compound  symmetry  system  experiment  functional  result
L11 NiCu  R-3m, rhombohedral  -  -  DFT (PBE)  average Fermi velocity 3.491 10⁵ m/s
SrGeO3  R32, rhombohedral  -  -  MACE-MPA-0 (machine-learned potential)  lowest Γ-point phonon frequency excluding acoustic modes (imaginary reported as negative) -58.96 cm-1
Zn2PH  P-6m2  -  -  DFT (PBEsol)  volume per atom 15.7 A^3/atom
MoTe2  -  sheet  -  revPBE  valence band maximum below the vacuum level 4.71 eV
Ag2Pb  Fm-3m, cubic  -  -  DFT (LDA)  volume per atom 22.6 A^3/atom
BAlP2  P3m1  -  -  rev-vdW-DF2  CBM effective mass 0.29 m₀
Os2Hg2O7 pyrochlore  -  -  -  MACE-MPA-0 (machine-learned potential)  volume per atom 12.8 A^3/atom
Zr3Fe4Sb2  P-62m, hexagonal  at a pressure of 3 GPa  -  DFT (PBE)  computed energy band gap 0.00 eV
NiAgCu2  P2, monoclinic  -  -  SevenNet-0 (machine-learned potential)  incompressibility 130 GPa
Co2Cu  I4/mmm, tetragonal  -  -  SevenNet-0 (machine-learned potential)  volume per atom 13.3 A^3/atom
ZrSi2O6  C222, orthorhombic  at the lattice parameters of GeSi2O6  -  DFT (PBE)  nearest-neighbor distance averaged over all atoms 1.634 Å; Zr-site bond length averaged over the 4 nearest neighbours 1.938 Å
KAlSiO4  P31c  -2% biaxial strain in the (0001) plane  unstrained KAlSiO4 (P31c): volume = 14.32 Å³/atom (diffraction)  DFT (PBEsol)  volume per atom 14.0 A^3/atom
PbSi3C2Ge2  P3m1  at 6 GPa  -  rVV10  DOS within ~0.2 eV of E_F 0.174 states/eV per atom
ordered Mg0.5Zn0.5O  P4/mmm, tetragonal  +3% [110] uniaxial strain, lateral dimensions fixed  Mg0.5Zn0.5O (alloy, P63mc): band gap = 4.5 eV (film)  HSE06@PBE  computed minimum direct band gap 4.217 eV
PdSe  Fm-3m, cubic  -  -  DFT (PBEsol)  DOS within ~0.2 eV of E_F 0.569 states/eV per atom; average Fermi velocity 9.507 10⁵ m/s; Hill-averaged shear modulus G_H 24.60 GPa; polycrystalline Young's modulus (Hill) 69.44 GPa; energy per atom referenced to the P42/m structure 99.60 meV atom⁻¹
ordered Ge0.25Si0.75  P3m1, trigonal  at a pressure of 8 GPa  -  SevenNet-l3i5 (machine-learned potential)  volume per atom 19.5 A^3/atom